L10 PdNi (P4/mmm); MACE-MPA-0 (machine-learned potential); mean atomic volume: 13 Å3/atom
Mo3TaW4 (Pm); PBEsol; mean atomic volume: 16 Å3/atom
Sc2Ta2GaAs (F222); PBE; mean atomic volume: 18 Å3/atom
tausonite (O3SrTi); revPBE; mean atomic volume: 12 Å3/atom; vs measured: volume 11.85 Å³/atom (diffraction)
C3Ta2V (Immm); PBEsol; mean atomic volume: 10 Å3/atom
CsGaS2-mC16; MACE-MPA-0+D3(BJ) (machine-learned potential); mean atomic volume: 31 Å3/atom; vs measured: volume 30.83 Å³/atom (diffraction)
Sr2ZrTiO6 (Fm-3m); PBE; mean atomic volume: 13 Å3/atom
ordered CuAl0.5In0.5F4 (Immm); PBE; mean atomic volume: 14 Å3/atom